DFT results

[SevenNet-l3i5 (machine-learned potential)] BaPtGa₂ (space group R3̄m, #166): volume per atom = 24.6 Å^3/atom
[MACE-MPA-0 (machine-learned potential)] ordered CuZn₁.₅Hg₀.₅BSe₄ (space group C2, #5): volume per atom = 21.2 Å^3/atom
[r2SCAN] Cu₄MnTe₄ (space group I4̄2m, #121): volume per atom = 23.4 Å^3/atom
[PET-OMat-S (machine-learned potential)] PtFe (space group Pmma, #51): volume per atom = 12.9 Å^3/atom [measured: PtFe (P4/mmm): volume 13.70 Å³/atom (diffraction)]
[r2SCAN] Ba3SiO5 (space group P-43m): volume per atom = 18.4 Å^3/atom [measured: Ba3SiO5 (I4/mcm): volume 16.62 Å³/atom (diffraction)]
[PBEsol] Pt₄Cu (space group I4/m, #87): volume per atom = 14.4 Å^3/atom
[r2SCAN] RhGe (space group Pnma): volume per atom = 15.1 Å^3/atom [measured: volume 15.01 Å³/atom (diffraction)]
[PBEsol] CrFe4Ir4 (space group I4/mmm) (remark: doubtful): volume per atom = 12.4 Å^3/atom